{"formula": "NbAgCs2Se4", "sg": "Fddd", "xc": "HSE06", "computed E_gap [eV]": 2.24}
{"formula": "KAgF3 (potassium silver trifluoride)", "sg": "Fd-3m", "xc": "r2SCAN", "computed E_gap [eV]": 0.00}
{"formula": "Be2CaN2", "sg": "I4/mcm", "xc": "r2SCANh", "computed E_gap [eV]": 3.62}
{"formula": "PbRb2O3", "sg": "Cmc21", "case": "start: HSE06", "xc": "GW (G0W0@HSE06)", "computed E_gap [eV]": 3.72}
{"formula": "ReVCl6", "sg": "P-31m", "xc": "r2SCAN", "computed E_gap [eV]": 0.56}
{"formula": "BaCrO2", "sg": "Cmcm", "xc": "r2SCAN", "computed E_gap [eV]": 1.34}
{"formula": "ThLaI6", "sg": "Pm", "xc": "HSE06", "computed E_gap [eV]": 0.00}
{"formula": "RhBO3", "sg": "R-3c", "xc": "HSE06", "computed E_gap [eV]": 3.14}
{"formula": "SnF4", "sg": "P4/mbm", "xc": "r2SCAN+rVV10", "computed E_gap [eV]": 4.94}
{"formula": "HgCu3F8", "sg": "C2/m", "xc": "r2SCAN", "computed E_gap [eV]": 0.81}
{"formula": "HfAu2Tl2Se4", "sg": "P42/nnm", "xc": "HSE06", "computed E_gap [eV]": 1.35}
{"formula": "NaReO4 (sodium rhenate(VII))", "sg": "P-43m", "xc": "HSE06", "computed E_gap [eV]": 5.78}
{"formula": "Sn2Mn2Ba5Te3", "sg": "I4/mmm", "xc": "r2SCAN", "computed E_gap [eV]": 0.00}
{"formula": "Bi2O3", "sg": "P-421c", "xc": "r2SCAN", "computed E_gap [eV]": 2.10, "measured": "optical gap 2.27 eV (from a Tauc plot for an indirect gap, at an unstated temperature, by diffuse reflectance, on a powder)"}
{"formula": "TaSe2 (tantalum(IV) selenide)", "sg": "P63/mmc", "xc": "vdW-DF-cx", "computed E_gap [eV]": 0.00, "measured": "band gap 0 eV (2H, a metal, no gap)"}
{"formula": "La2ZnSb4", "sg": "I-4m2", "xc": "r2SCAN", "computed E_gap [eV]": 0.00}
{"formula": "Na3Ag2Cu(CN)6", "sg": "C2/m", "xc": "HSE06", "computed E_gap [eV]": 3.01}
{"formula": "Hg4Au3Ag5P8", "sg": "P2/m", "xc": "HSE06", "computed E_gap [eV]": 0.35}
{"formula": "LiThFeH5", "sg": "P-4m2", "xc": "HSE06", "computed E_gap [eV]": 0.97}
{"formula": "Ta2BiBaN5", "sg": "Amm2", "xc": "r2SCAN", "computed E_gap [eV]": 0.00}
{"formula": "Fr4SnTe2Se", "sg": "Cm", "xc": "HSE06", "computed E_gap [eV]": 2.40}
{"formula": "InZnFe6H2", "sg": "Fm-3m", "xc": "r2SCAN", "computed E_gap [eV]": 0.00}
{"formula": "Bi3IrRh2Zr3", "sg": "Imm2", "xc": "DD-r2SCANH with spin-orbit coupling", "computed E_gap [eV]": 1.37}
{"formula": "cubic rubidium lead trifluoride", "xc": "r2SCAN+rVV10", "computed E_gap [eV]": 3.20}